DFT results

Crystal; Symmetry; Case; Functional; Result; measured
Cu2ScAlO4; C2/m; -; DFT-LDA; formation energy -2.44 eV per atom; -
CoPt2NiSi4; Pm, monoclinic; -; PET-OMat-S (machine-learned potential); lowest optical phonon at the zone centre (negative if imaginary) 74.81 cm⁻¹; -
Cd2STe; R-3m; -; PET-OMAD-S (machine-learned potential); bulk modulus 64 GPa; -
MgZn3O4; I-42m, tetragonal; +3% biaxial strain in the (100) plane; PET-OMat-S+D3(BJ) (machine-learned potential); volume 12.2 Å³ per atom; -
WMoTe4; -; two-dimensional structure, +0.8% biaxial strain in its plane; PET-OMat-S (machine-learned potential); lowest optical phonon at the zone centre (negative if imaginary) 71.12 cm⁻¹; -
TiTa2Nb2N5; C2/m, monoclinic; +1% biaxial strain in the (010) plane; GGA-PBEsol; "longest distance from Ti to its first shell of neighbours 2.250 Å; strain normal to the (010) plane -0.410 %"; -
Ga3AlN2P2; Cm, monoclinic; -2.4% uniaxial strain along [010]; PBEsol+D3; density of states within about 0.2 eV of the Fermi level 0.052 states/eV per atom; -
B1 PbSe; -; -; PET-OMAD-S (machine-learned potential); "longitudinal speed of sound in a polycrystal 3.027 km/s; transverse speed of sound in a polycrystal 1.609 km/s; elastic Debye temperature 175.4 K"; longitudinal speed of sound 3220 m/s (NaCl type), transverse speed of sound 1750 m/s (300 K, ultrasonic pulse-echo), Debye temperature 138 K (200 K, calorimetric)
LaBN2; P-1, triclinic; -1.5% biaxial strain in the (010) plane; MACE-MPA-0 (machine-learned potential); volume 12.8 Å³ per atom; unstrained LaBN2 (P-1): volume 12.64 Å³/atom (diffraction)
HfNb5Ti4Si6; Amm2; on the lattice of HfZr5Ti4Si6; GGA-PBE; computed band gap 0.00 eV; -
WO2; -; sheet; r2SCAN meta-GGA; ionization energy 6.62 eV; -
Ru2Ni; C2/m; -1.5% biaxial strain in the (001) plane; GGA-PBEsol; volume 12.3 Å³ per atom; -